Computed values

| compound | symmetry | system | measured | method | atomic volume [A^3/atom] |
|---|---|---|---|---|---|
| NdBO₃ | No. 2 | - | volume = 12.10 Å³/atom (293 K, diffraction) | r2SCAN | 12 |
| Sn(OH)Br | No. 12 | - | - | r2SCAN+rVV10 | 18 |
| Al₂SiTe | No. 122 | - | - | r2SCANh | 26 |
| CaSO₄ | No. 180 | - | volume = 14.72 Å³/atom (diffraction) | r2SCAN+rVV10 | 15 |
| MgRh2 | P63/mmc | - | - | r2SCAN+rVV10 | 16 |
| Ba6AgO2 | C2/m | - | - | HSE06 | 41 |
| GaMoO3 | C2/c | - | - | r2SCAN+U | 13 |
| AgGaSnS₄ | No. 82 | - | - | r2SCAN+rVV10 | 23 |
| MgInAlS₄ | No. 82 | - | - | r2SCAN+rVV10 | 24 |
| NaBS₂ | No. 167 | - | volume = 20.65 Å³/atom (diffraction) | r2SCAN+rVV10 | 20 |
| HgP₂ | No. 194 | - | - | r2SCANh | 24 |
| AgCuZnSiTe4 | I-4 | no spin | - | HSE06 | 29 |
| KDyCu₆O₈ | No. 200 | - | - | r2SCAN+U | 11 |
| LaNiIn₄ | No. 63 | - | volume = 22.78 Å³/atom (diffraction) | r2SCAN+rVV10 | 23 |
| Nb₂CuSi₂ | No. 71 | - | - | r2SCAN+rVV10 | 14 |
| PbIn2O5 | Cmcm | - | - | r2SCAN | 15 |
| BaNd₂Mn₂O₇ | No. 139 | - | - | r2SCAN | 13 |
| VCo | No. 65 | spin polarisation off | - | r2SCAN | 11 |
| Ca₃Zn₂Ge₃ | No. 63 | - | - | r2SCAN | 23 |
| BiIrSe | P213 | - | - | r2SCAN+rVV10 | 21 |
| K₂Te₃ | No. 62 | - | volume = 37.70 Å³/atom (diffraction) | r2SCAN+rVV10 | 37 |
| KNb₄O₄F₂ | No. 123 | - | - | r2SCAN | 13 |
| Ca₄Au₅Ge₃ | No. 6 | - | - | r2SCAN+rVV10 | 21 |
| Ti₄WC₄N | No. 166 | - | - | r2SCAN | 10 |